DFT results

rock-salt HfN (Fm-3m) was studied in DFT-PBE, where its C44 equals 115.2 GPa, its VRH Poisson's ratio equals 0.260, its longitudinal acoustic velocity (polycrystalline average) equals 5.941 km/s, its v_t (polycrystal) equals 3.384 km/s and its Debye temperature from elastic constants equals 492.3 K. Experiment gives it a C44 of 150 GPa (rock salt), a Poisson's ratio of 0.25 (cubic) and a Debye temperature of 421 K (calorimetric).

Within DFT-PBEsol, AlGaS₃ (R32, rhombohedral) is found to have an atomic volume of 17.5 Å³/atom.

In₂ScAlN₄ (R3m, rhombohedral) was studied in DFT-PBEsol, where its atomic volume equals 11.2 Å³/atom.

GaAs (R3̄m, rhombohedral) was studied in DFT-PBE, where its polycrystalline shear modulus in the Voigt-Reuss-Hill approximation equals 36.89 GPa, its E_VRH equals 90.78 GPa, its energy difference ΔE with respect to the zincblende phase equals 133.2 meV/atom, its VRH Poisson's ratio equals 0.230, its empirically estimated Vickers hardness equals 5.571 GPa and its longitudinal acoustic velocity (polycrystalline average) equals 4.622 km/s. As measured, GaAs (F-43m) has a shear modulus of 46.6 GPa, a Young's modulus of 118 GPa, a Poisson's ratio of 0.25 and a longitudinal speed of sound of 5.24 km/s. As measured, GaAs (phase not stated) has a Knoop hardness of 750 kgf/mm² (single crystal, 25 g indentation load).